orthorhombic HfZr2N3 in Pmmn was studied in MACE-MPA-0 (machine-learned potential) (remark: without LO-TO splitting), where its maximum zone-center phonon frequency (no LO-TO splitting) equals 478 cm-1.
Within PET-MAD-S 1.6 (machine-learned potential), tetragonal CaZrAl2Pb2 in I4mm (remark: without LO-TO splitting) is found to have a maximum zone-center phonon frequency (no LO-TO splitting) of 276 cm-1.
trigonal Al2NP in P3m1 was studied in LDA (remark: without LO-TO splitting), where its maximum zone-center phonon frequency (no LO-TO splitting) equals 652 cm-1.
Within MACE-MPA-0 (machine-learned potential), Ti3CN2 in Immm (remark: without LO-TO splitting) is found to have a maximum zone-center phonon frequency (no LO-TO splitting) of 634 cm-1.
monoclinic Cd2ZnCl6 in C2/m was studied in PET-OMat-S+D3(BJ) (machine-learned potential) (remark: without LO-TO splitting), where its maximum zone-center phonon frequency (no LO-TO splitting) equals 243 cm-1.
Within PBEsol, Ru2GeSi in P4/mmm (remark: without LO-TO splitting) is found to have a maximum zone-center phonon frequency (no LO-TO splitting) of 406 cm-1.
Within MACE-MPA-0 (machine-learned potential), monoclinic Ag2Ni3Sn2 in Cm (remark: without LO-TO splitting) is found to have a maximum zone-center phonon frequency (no LO-TO splitting) of 215 cm-1.
tetragonal ordered Ga0.2Al0.8P in I-4m2 was studied in PBE (remark: without LO-TO splitting), where its maximum zone-center phonon frequency (no LO-TO splitting) equals 467 cm-1.
Within PET-OMat-S (machine-learned potential), rhombohedral AgCuBr2 in R3m (remark: without LO-TO splitting) is found to have a maximum zone-center phonon frequency (no LO-TO splitting) of 159 cm-1.
Within PBE+D3(BJ), RhAsI in P3m1 (remark: without LO-TO splitting) is found to have a maximum zone-center phonon frequency (no LO-TO splitting) of 226 cm-1.
Within PBEsol, orthorhombic Hg5S2Se2Te in Imm2 (remark: without LO-TO splitting) is found to have a maximum zone-center phonon frequency (no LO-TO splitting) of 245 cm-1.
Within LDA, hexagonal LaY in P-6m2 (remark: without LO-TO splitting) is found to have a maximum zone-center phonon frequency (no LO-TO splitting) of 104 cm-1.
Within EAM (force field), trigonal CoNiCu in P3m1 (remark: without LO-TO splitting) is found to have a maximum zone-center phonon frequency (no LO-TO splitting) of 271 cm-1.
monoclinic Al4GeO8 in C2/m was studied in MACE-MPA-0+D3(BJ) (machine-learned potential) (remark: without LO-TO splitting), where its maximum zone-center phonon frequency (no LO-TO splitting) equals 854 cm-1.
rhombohedral PbSnSTe in R3m was studied in PBE (remark: without LO-TO splitting), where its maximum zone-center phonon frequency (no LO-TO splitting) equals 160 cm-1.
Within PET-OMAD-S (machine-learned potential), orthorhombic Ti2CuAl in Pmmm (remark: without LO-TO splitting) is found to have a maximum zone-center phonon frequency (no LO-TO splitting) of 332 cm-1.
trigonal ordered Mg0.5Zn0.5Se in P3m1 was studied in PET-MAD-S 1.6 (machine-learned potential) (remark: without LO-TO splitting), where its maximum zone-center phonon frequency (no LO-TO splitting) equals 294 cm-1.
Within r2SCAN, trigonal MgHgZnTe3 in P3m1 (remark: without LO-TO splitting) is found to have a maximum zone-center phonon frequency (no LO-TO splitting) of 261 cm-1.
orthorhombic In2PBr in Pmn2_1 was studied in PBEsol+D3(BJ) (remark: without LO-TO splitting), where its maximum zone-center phonon frequency (no LO-TO splitting) equals 321 cm-1.
Within SevenNet-0 (machine-learned potential), Ga3Al2As3Sb2 in I-4m2 (remark: without LO-TO splitting) is found to have a maximum zone-center phonon frequency (no LO-TO splitting) of 314 cm-1.
Within PET-OMAD-S (machine-learned potential), PtCuSn2 in P-3m1 (remark: without LO-TO splitting) is found to have a maximum zone-center phonon frequency (no LO-TO splitting) of 229 cm-1.
Within SevenNet-l3i5+D3(BJ) (machine-learned potential), monoclinic BiSbTe3 in P2/m (remark: without LO-TO splitting) is found to have a maximum zone-center phonon frequency (no LO-TO splitting) of 157 cm-1. Measurements on BiSbTe3 (alloy, R-3m) find a highest zone-centre phonon of 155.5 cm⁻¹ (Raman).
monoclinic Os2P2NCl in Pc was studied in PET-OMAD-S (machine-learned potential) (remark: without LO-TO splitting), where its maximum zone-center phonon frequency (no LO-TO splitting) equals 555 cm-1.
Within PET-OMat-S (machine-learned potential), trigonal ZrNb3C2N2 in P3m1 (remark: without LO-TO splitting) is found to have a maximum zone-center phonon frequency (no LO-TO splitting) of 690 cm-1.
tetragonal Zn5S2Se2Te in I-4m2 was studied in SevenNet-l3i5+D3(BJ) (machine-learned potential) (remark: without LO-TO splitting), where its maximum zone-center phonon frequency (no LO-TO splitting) equals 296 cm-1.
rhombohedral CsLaNF in R3m was studied in PET-MAD-S 1.6+D3(BJ) (machine-learned potential) (remark: without LO-TO splitting), where its maximum zone-center phonon frequency (no LO-TO splitting) equals 388 cm-1.
Within MACE-MPA-0 (machine-learned potential), WMoC in Pna21 (remark: without LO-TO splitting) is found to have a maximum zone-center phonon frequency (no LO-TO splitting) of 611 cm-1.
WMoIn2As2 in C2/m was studied in PET-OMat-S (machine-learned potential) (remark: without LO-TO splitting), where its maximum zone-center phonon frequency (no LO-TO splitting) equals 209 cm-1.
tetragonal NbCo2Al in P4/mmm was studied in PET-OMat-S (machine-learned potential) (remark: without LO-TO splitting), where its maximum zone-center phonon frequency (no LO-TO splitting) equals 335 cm-1.
Within PBEsol, monoclinic In6P3Sb2As in Cm (remark: without LO-TO splitting) is found to have a maximum zone-center phonon frequency (no LO-TO splitting) of 299 cm-1.
Within PET-OMat-S (machine-learned potential), TiVMnCo in P4mm (remark: without LO-TO splitting) is found to have a maximum zone-center phonon frequency (no LO-TO splitting) of 348 cm-1.
tetragonal BaHfZn2 in P4/mmm was studied in PET-MAD-S 1.6 (machine-learned potential) (remark: without LO-TO splitting), where its maximum zone-center phonon frequency (no LO-TO splitting) equals 152 cm-1.